DFT results

Q: What does DFT (PBEsol) give for CuNiRuTa [Pmmm, No. 47]?
A: The D(E) averaged from about 0.2 eV below to about 0.2 eV above EF is 0.242 states/eV per atom, the Voigt–Reuss–Hill shear modulus is 110.8 GPa, the Young's modulus (Voigt–Reuss–Hill average) is 289.0 GPa, the free-carrier plasma energy averaged over all directions is 2.881 eV, the mean ρ0 × λ over crystal directions is 32.19 10⁻¹⁶ Ω m² and the ν (Hill average) is 0.304.

Task: estimate the hybrid DFT (HSE06) result for PtPbBiO6 [P312].
Answer: D(E) averaged from about 0.2 eV below to about 0.2 eV above EF 0.277 states/eV per atom

Task: estimate the optB88-vdW result for In₂AuAg₅ [I4/mmm, No. 139].
Answer: D(E) averaged from about 0.2 eV below to about 0.2 eV above EF 0.324 states/eV per atom

Q: What does TM give for ZrPdAuZn [F-43m]?
A: The D(E) averaged from about 0.2 eV below to about 0.2 eV above EF is 0.625 states/eV per atom and the average Fermi velocity is 4.917 10⁵ m/s.

Q: What does HLE17 give for CuIr₂Y₂ [Immm, No. 71] (-1.5% [010] uniaxial strain)?
A: The D(E) averaged from about 0.2 eV below to about 0.2 eV above EF is 0.507 states/eV per atom.

Q: What does N12-SX give for TiZr₂In [P4/mmm, No. 123]?
A: The D(E) averaged from about 0.2 eV below to about 0.2 eV above EF is 0.637 states/eV per atom and the average Fermi velocity is 4.537 10⁵ m/s.

Q: What does SCAN+rVV10 give for orthorhombic SnAg₃ (-2% isotropic strain within the (001) plane)?
A: The D(E) averaged from about 0.2 eV below to about 0.2 eV above EF is 0.267 states/eV per atom, the strain energy Es is 8.669 meV/atom and the average in-plane stress (tensile positive) is -3.162 GPa.

Task: estimate the DFT (PBEsol) result for cubic rhenium trioxide [Pm3̄m, No. 221].
Answer: D(E) averaged from about 0.2 eV below to about 0.2 eV above EF 0.219 states/eV per atom, average Fermi velocity 8.726 10⁵ m/s, free-carrier plasma energy averaged over all directions 5.820 eV and mean ρ0 × λ over crystal directions 13.01 10⁻¹⁶ Ω m²
Experiment gives it a plasma energy of 5.5 eV (by Drude analysis of optical data, on a bulk sample).

Task: estimate the SG4 result for SnCu₃ [I4/mmm, No. 139].
Answer: D(E) averaged from about 0.2 eV below to about 0.2 eV above EF 0.236 states/eV per atom

Task: estimate the optPBE-vdW result for RuVMo₄ [P4/mmm, No. 123].
Answer: D(E) averaged from about 0.2 eV below to about 0.2 eV above EF 0.987 states/eV per atom

Task: estimate the hybrid DFT (HSE06) result for Li3Tl [Fm-3m] (at 3 GPa).
Answer: D(E) averaged from about 0.2 eV below to about 0.2 eV above EF 0.315 states/eV per atom and average Fermi velocity 10.33 10⁵ m/s

Q: What does DFT-LDA give for Zn₂Ni₃Y [Cmmm, No. 65]?
A: The D(E) averaged from about 0.2 eV below to about 0.2 eV above EF is 0.660 states/eV per atom.

Task: estimate the BEEF-vdW result for Ga3AlN3Sb [Cm] (+2.4% biaxial strain in the (001) plane, other dimensions held).
Answer: D(E) averaged from about 0.2 eV below to about 0.2 eV above EF 0.059 states/eV per atom, strain energy Es 12.87 meV/atom and average in-plane stress (tensile positive) 5.457 GPa

Task: estimate the DFT (r2SCAN) result for TaVTiC₃ [Imm2, No. 44].
Answer: D(E) averaged from about 0.2 eV below to about 0.2 eV above EF 0.374 states/eV per atom, free-carrier plasma energy averaged over all directions 5.367 eV and mean ρ0 × λ over crystal directions 9.808 10⁻¹⁶ Ω m²

Q: What does optPBE-vdW give for HgIn₄SeTe₂ [P2/m, No. 10] (at 4 gigapascals)?
A: The D(E) averaged from about 0.2 eV below to about 0.2 eV above EF is 0.380 states/eV per atom.

Q: What does hybrid DFT (HSE06) give for CuRu₂NbMo₂ [P4mm, No. 99]?
A: The D(E) averaged from about 0.2 eV below to about 0.2 eV above EF is 0.773 states/eV per atom.